Calculated properties

HISS gives intermetallic RuIn3 (P42/mnm, No. 136) (r²SCAN-relaxed geometry) a theoretical minimum direct band gap of 1.14 eV.
r2SCAN0 predicts that Li2WO3(TeO3) (P21/c, No. 14) has a unit-cell edge length a of 5.363 Å, a cell length b of 12.899 Å, a lattice parameter c of 8.450 Å and an angle between the a and c axes of 124.82 degrees.
r2SCAN0 gives tritantalum pentanitride (Cmcm, No. 63) a highest phonon frequency as q → 0 including the nonanalytic term of 1000 cm-1.
r2SCAN predicts that NaYTe4O10 (P42/nbc, No. 133) has an enthalpy of formation of -1.69 eV per atom.
PBEsol gives berndtite (tin(IV) sulfide) (P-3m1, No. 164) (remark: the highest polar mode's) a TO phonon frequency at Γ of 339 cm-1.
AM05 gives TiRh3 (Pm-3m) a unit-cell edge length a of 3.794 Å. Experimentally, it has a = 3.823 Å (L1_2).
RPBE gives intermetallic IrSn2 (Fm-3m, No. 225) a unit-cell edge length a of 6.478 Å. When IrSn2 (Fm-3m) is measured, a = 6.338 Å (diffraction).
r2SCAN+rVV10 predicts that double perovskite lanthanum magnesium titanate has an enthalpy of formation of -3.63 eV per atom.
revTPSS predicts that tetragonal lead(II) tungstate has a bulk modulus B0 of 71 GPa. In experiments on PbWO4 (I41/a), the bulk modulus is 64 GPa (scheelite, 298 K, isothermal, K' fixed at 4, high-pressure X-ray diffraction).
optB86b-vdW predicts that Pt5Se4 (P21/c) has a unit-cell edge length a of 6.641 Å, a cell length b of 4.651 Å, a lattice parameter c of 11.227 Å and an angle between the a and c axes of 101.42 degrees. In the lab, it shows a = 6.577, b = 4.61, c = 11.122 Å (X-ray diffraction, on the paper's own axes).
HSE06 gives Mn2ZnAs2 (manganese zinc arsenide) (P-3m1, No. 164) an enthalpy of formation of -0.36 eV per atom.
r2SCAN0 gives PbBiO2Cl (Cmcm) a theoretical minimum direct band gap of 4.15 eV. Experimentally, it has an optical gap of 2.45 eV (at an unstated temperature, by diffuse reflectance, on a powder).
vdW-DF3-opt2 gives NaSi3BO8 (P-1, No. 2) an isotropic modulus of rigidity of 47.6 GPa, an effective isotropic Young modulus Y of 118 GPa, an aggregate Poisson's ratio of 0.237, an elastic constant C11 of 214 GPa, an elastic constant C12 of 13.4 GPa and an elastic constant C13 of 49.9 GPa.
r2SCAN+rVV10 predicts that intermetallic HfAu2 (I4/mmm, No. 139) has a unit-cell edge length a of 3.534 Å and a lattice parameter c of 8.696 Å. In the lab, it shows a = 3.527, c = 8.663 Å (MoSi2 type).
vdW-DF2 predicts that fluorite-type SrCl2 (Fm-3m) has a TO phonon frequency at Γ of 134 cm-1. In experiments on it, the zone-centre TO phonon is 138 cm⁻¹ (single crystal, 300 K, from classical oscillator fit to measured reflectivity, far-infrared reflectivity).
r2SCAN predicts that CaCu5-type lanthanum pentanickel has an isotropic modulus of rigidity of 62.2 GPa, an effective isotropic Young modulus Y of 164 GPa, an aggregate Poisson's ratio of 0.314, an elastic constant C11 of 215 GPa, an elastic constant C12 of 114 GPa and an elastic constant C13 of 96.4 GPa. Measurements on it find a shear modulus of 62.34 GPa (polycrystal, 0 K, resonant ultrasound), a Young's modulus of 162.8 GPa (0 K, resonant ultrasound), a Poisson's ratio of 0.31 (ultrasound), a C11 of 190 GPa (hexagonal), a C12 of 96.9 GPa (hexagonal) and a C13 of 84.8 GPa (hexagonal).
PBE0 gives defect chalcopyrite zinc gallium sulfide (r²SCAN-relaxed geometry) a theoretical band gap Eg of 4.22 eV.
PBE+D3 predicts that hexagonal PtSn has a unit-cell edge length a of 4.131 Å and a lattice parameter c of 5.467 Å. In experiments on PtSn (P63/mmc), a = 4.111, c = 5.439 Å (NiAs type (B8), X-ray diffraction).
PET-OMat (a learned potential that was trained on PBE), at its own relaxed structure and not DFT's predicts that cubic Laves phase NbCo2 has a volume per atom of 12.7 A^3/atom. Measurements on NbCo2 (Fd-3m) find a volume of 12.95 Å³/atom (diffraction).
r2SCAN+rVV10 gives W18O49 (P2/m) an energy of cohesion of 6.66 eV per atom.
r2SCAN with independent particles and G0W0's gap, at long wavelengths predicts that c-boron nitride (r²SCAN-relaxed geometry) has an index of refraction (n) of 2.00 and a birefringence Δn of 0.000. Measurements on it find a refractive index of 2.117 (zincblende, nominally at 540-590 nm). Measurements on BN (hexagonal layered (hBN), P63/mmc) find a size of the birefringence of 0.9 (single crystal, at 250 nm, optically negative, imaging spectroscopic ellipsometry).
PBE0 gives rock salt lithium bromide (Fm-3m, No. 225) a unit-cell edge length a of 5.481 Å. Experimentally, LiBr (Fm-3m) has a = 5.49 Å (298 K).
optB86b-vdW gives alpha-sodium trioxovanadate(V) (C2/c, No. 15) a volume per atom of 14.0 A^3/atom. When NaVO3 (Cc) is measured, the volume is 13.74 Å³/atom (diffraction).
rev-vdW-DF2 predicts that intermetallic GdRh2 (Fd-3m, No. 227) has a volume per atom of 17.7 A^3/atom.
HSE06 gives wittichenite (BiCu3S3) a volume per atom of 20.0 A^3/atom. When it is measured, the volume is 19.26 Å³/atom (diffraction).
PBE0 predicts that CaB4O7 (P21/c) has a unit-cell edge length a of 7.866 Å, a cell length b of 9.866 Å, a lattice parameter c of 14.430 Å and an angle between the a and c axes of 120.93 degrees.
revPBE predicts that C14 HfMn2 (P63/mmc, No. 194) has a m_spin(Hf) of 0.02 Bohr magnetons and a m_spin(Mn) of 1.47 Bohr magnetons.
PBEsol predicts that D03 trimanganese silicide has an enthalpy of formation of -0.33 eV per atom. Experiment gives Mn3Si (Fm-3m) a formation enthalpy of -0.278 eV/atom (298 K).
DD-RSH-CAM with spin-orbit coupling predicts that BaCuTeF (P4/nmm, No. 129) (r²SCAN-relaxed geometry) has a theoretical minimum direct band gap of 2.40 eV. Experimentally, it has a band gap of 2.3 eV.
B3LYP gives CsBa2SnS4Cl (P21/c, No. 14) (at the r2SCAN+rVV10 geometry) a theoretical band gap Eg of 4.07 eV. Measurements on CsBa2SnS4Cl (α, monoclinic) find a band gap of 2.6 eV.
BLYP gives EuCdGeSe4 (Ama2, No. 40) a theoretical minimum direct band gap of 0.14 eV. Experiment gives EuCdGeSe4 (Ama2) a band gap of 2.25 eV.
r2SCAN+rVV10 predicts that Heusler Ru2MnSi (Fm-3m) has an energy of cohesion of 6.00 eV per atom.